Calculated properties

At the PET-OMat-S (machine-learned potential) level, AlNaPH in P63mc, hexagonal shows a formation energy per atom of -0.49 eV atom⁻¹.

At the r2SCAN level, rhombohedral FeLaO3 shows a lattice parameter along the a axis of 5.611 Å, a cell length c of 13.44 Å, a density of 6.599 g/cc, a nearest-neighbor distance averaged over all atoms of 2.088 Å and an avg. distance from La to its 9 NNs of 2.662 Å. In experiments on FeLaO3 (orthorhombic perovskite, Pbnm, Pnma), the density is 6.705 g/cm³ (powder, XRD Rietveld refinement).

According to SevenNet-0 (machine-learned potential), InNi2Zn in P4/mmm, tetragonal has a softest optical mode frequency at q = 0 (negative if unstable) of 76.62 cm-1.

According to r2SCAN, CsSbF6 in Fm-3m, cubic has a V/N of 28.9 Å^3/atom. As measured, CsSbF6 (R-3) has a volume of 18.62 Å³/atom (diffraction).

At the PBEsol level, Ga2BP3 in Cmc21, orthorhombic (-1.5% uniaxial strain along [010]) shows a strain energy Es of 2.325 meV atom⁻¹ and a uniaxial stress (+ tensile, − compressive) of -2.966 GPa.

At the PBEsol level, CuGeF6 in P-1, triclinic shows a softest optical mode frequency at q = 0 (negative if unstable) of 102.4 cm-1.

At the PBEsol level, YLiTe2 in P-3m1, trigonal shows a directionally averaged long-wavelength refractive index of 3.162.

According to r2SCAN+rVV10, YTeI in Pmmn, orthorhombic has a V/N of 38.1 Å^3/atom.

At the SOGGA level, BeCd4SeTe4 in I-4m2, tetragonal shows a V/N of 30.0 Å^3/atom.

According to PET-OMat-S (machine-learned potential), Al4InP4Sb in R3m, rhombohedral has a V/N of 23.6 Å^3/atom.

According to r2SCAN, NiAgP in F-43m, cubic has a formation energy per atom of 0.09 eV atom⁻¹.

At the PBEsol level, Mg4Ag3In in P4/mmm shows a calculated E_gap of 0.00 eV.

At the PBEsol level, wurtzite GaN in P63mc shows a softest optical mode frequency at q = 0 (negative if unstable) of 136.4 cm-1, a mean high-frequency relative permittivity of 5.901, a directionally averaged long-wavelength refractive index of 2.429 and a birefringence n∥ − n⊥ relative to the optic axis of 0.038. As measured, it has an electronic permittivity of 5.5 and a refractive index of 2.4 (wurtzite, at 555 nm, 300 K).

At the PBEsol level, ZnLaPN in R3m, rhombohedral shows an elastic stiffness coefficient c13 of 55.73 GPa, an elastic stiffness coefficient c33 of 109.9 GPa, an elastic stiffness coefficient c44 of 32.91 GPa, an intraband plasma frequency ωp (isotropic average) of 3.429 eV, a ħω_p,ab of 3.594 eV and a free-carrier plasma energy in the c direction of 3.073 eV.

At the SevenNet-l3i5 (machine-learned potential) level, ZnAgCu in P3m1 shows a Hill shear modulus of 24.43 GPa, a VRH-averaged elastic modulus E of 68.36 GPa, an elastic stiffness coefficient c11 of 141.1 GPa, an elastic stiffness coefficient c12 of 94.52 GPa, an elastic stiffness coefficient c13 of 92.07 GPa and an elastic stiffness coefficient c33 of 185.3 GPa.

According to PET-MAD-S 1.6 (machine-learned potential), HfTi2Ga in P4/mmm has a formation energy per atom of -0.31 eV atom⁻¹.